{"compound": "HfTaSi4", "space_group": "P2/c", "method": "MACE-MPA-0 (machine-learned potential)", "energy of formation [eV per atom]": -0.4}
{"compound": "Pb4SSe2Te", "space_group": "Pm", "method": "r2SCAN+rVV10", "remark": "doubtful: it includes the strain energy of another functional's geometry", "energy of formation [eV per atom]": -0.6}
{"compound": "HgZnGaP2", "space_group": "P2/m", "method": "PET-OMAD-S (machine-learned potential)", "energy of formation [eV per atom]": 0.1}
{"compound": "NbPtSe4", "space_group": "P2/m", "method": "rev-vdW-DF2", "remark": "doubtful: it includes the strain energy of another functional's geometry", "energy of formation [eV per atom]": -0.5}
{"compound": "Sc3InN4", "space_group": "R-3m", "method": "r2SCAN+D3(BJ)", "remark": "doubtful: it includes the strain energy of another functional's geometry", "energy of formation [eV per atom]": -1.7}
{"compound": "In2GaAl3As6", "space_group": "Cm", "method": "PBE", "energy of formation [eV per atom]": -0.4}
{"compound": "Nb3FeCo3B7", "space_group": "Cmcm", "method": "PBE", "energy of formation [eV per atom]": -0.6}
{"compound": "CoRhNiAl3", "space_group": "P3m1", "method": "SevenNet-0 (machine-learned potential)", "energy of formation [eV per atom]": -0.8}
{"compound": "tetragonal LaOBiS2", "method": "LDA", "energy of formation [eV per atom]": -1.9}
{"compound": "Mn3Co5C2", "space_group": "P4/mbm", "method": "PBE", "energy of formation [eV per atom]": 0.1}
{"compound": "LiInHf2O6", "space_group": "Pmm2", "method": "PBE", "remark": "doubtful: it includes the strain energy of another functional's geometry", "energy of formation [eV per atom]": -2.6}
{"compound": "PdSn4", "space_group": "Ccce", "method": "rev-vdW-DF2", "energy of formation [eV per atom]": -0.3, "experiment": "formation enthalpy -135 kJ/mol"}
{"compound": "AuAg3Sn4", "space_group": "C2/m", "method": "PBE", "energy of formation [eV per atom]": 0.0}
{"compound": "InBN2", "space_group": "P-6m2", "method": "rev-vdW-DF2", "energy of formation [eV per atom]": 1.1}
{"compound": "ZrTeO5", "space_group": "Amm2", "method": "PBEsol", "energy of formation [eV per atom]": -1.9}
{"compound": "Hg2BeSTe2", "space_group": "Imm2", "method": "PBEsol", "energy of formation [eV per atom]": -0.2}
{"compound": "RbCuAlN2", "space_group": "P-4m2", "method": "PET-OMat-S (machine-learned potential)", "energy of formation [eV per atom]": -0.2}
{"compound": "Ba2TiSnO6", "space_group": "Amm2", "method": "MACE-MPA-0 (machine-learned potential)", "energy of formation [eV per atom]": -2.8}
{"compound": "Sc2InGaO6", "space_group": "P-3m1", "method": "r2SCAN", "remark": "doubtful: it includes the strain energy of another functional's geometry", "energy of formation [eV per atom]": -2.7}
{"compound": "Ca2TiSnO6", "space_group": "R3m", "method": "PBEsol", "energy of formation [eV per atom]": -2.7}
{"compound": "MgTi2O5", "space_group": "Cmc21", "method": "BLYP", "energy of formation [eV per atom]": -3.2, "experiment": "MgTi2O5 (Cmcm): formation enthalpy -2509.3 kJ/mol (298 K, solution calorimetry)"}
{"compound": "Ca2ZrTiO6", "space_group": "P4mm", "method": "PBE", "remark": "doubtful: it includes the strain energy of another functional's geometry", "energy of formation [eV per atom]": -3.1}
{"compound": "ZnAg2Sn", "space_group": "Fm-3m", "method": "PBEsol", "energy of formation [eV per atom]": 0.1}
{"compound": "Ti2PdPtGeSi", "space_group": "Pmm2", "method": "PET-OMat-S (machine-learned potential)", "energy of formation [eV per atom]": -0.8}